How well do first-principles methods describe C13H14Cl2CoN2 (Imm2)?

Volume
- calculated, r2SCAN+rVV10: 9.73 Å³/atom
- measured: 10.28 Å³/atom (293 K, diffraction)